When FeCoPt2 (space group Pmm2) is calculated with GGA-PBEsol, the computed energy gap is 0.0 eV.
When CsRbMg2Sb2 (space group P4mm, No. 99) is calculated with r2SCAN meta-GGA, the formation enthalpy is -0.7 eV atom⁻¹.
When AuCdTi$_4$ (space group P4/mmm) (1/1 superlattice) is calculated with HSE06 hybrid DFT, the volume is 18 Å³ per atom.
We ran r2SCAN meta-GGA on Pd2Pb2SeS (space group Pc) (2 + 2 superlattice) and found that its volume is 22 Å³ per atom.
When GaNi (Pm-3m) is measured, the volume is 12.09 Å³/atom (diffraction). When B2 GaNi is calculated with GGA-PBEsol, the volume is 12 Å³ per atom.
We ran HSE06 hybrid DFT on NaLiTi2S4 (space group P21/m) (2 + 2 superlattice) and found that its formation enthalpy is -1.5 eV atom⁻¹.
We ran r2SCAN meta-GGA on Ti2As (space group I4/mmm) and found that its volume is 16 Å³ per atom.
When Li2MnCl4 (space group Cmmm) is calculated with WC (remark: doubtful), the m$_e$* is 1.79 m0.